First-principles data

| crystal | symmetry | theory | remark | energy of formation [eV/atom] | experiment |
|---|---|---|---|---|---|
| AlCTiW | P-6m2, no. 187 | PBEsol | - | -0.5 | - |
| BeS2SeZn2 | P3m1, no. 156 | rSCAN | doubtful: it includes the strain energy of another functional's geometry | -1.0 | - |
| ordered Mg0.5Cd0.5Se | R-3m, no. 166 | revPBE | - | -0.9 | - |
| MgAuSn | P63mc | PBE | - | -0.3 | - |
| beta-SrSi2 | I41/amd | PET-OMAD-S (machine-learned potential) | - | -0.4 | formation enthalpy = -120.9 kJ/mol, or -0.4177 eV/atom (298 K, Knudsen effusion mass spectrometry and weight loss) |
| ordered W0.875Mo0.125 | Pm-3, no. 200 | PBE | - | 0.1 | - |
| KSe4Tc | I41/a, no. 88 | LAK | doubtful: it includes the strain energy of another functional's geometry | -0.5 | - |
| YTaO4 | I41/amd | PBE | - | -3.2 | YTaO4 (M' monoclinic, P2/c): formation enthalpy = -2067 kJ/mol, or -3.571 eV/atom (powder, 298 K, oxide melt solution calorimetry with literature oxide enthalpies) |
| AlC2W | P3m1, no. 156 | r²SCAN | - | 0.2 | - |
| Sr2MoWO8 | I-4 | LDA | - | -3.0 | - |
| NiCuAl | Imm2 | LDA | - | -0.4 | - |
| HfN3Ti2 | I4/mmm, no. 139 | LDA | - | -2.1 | - |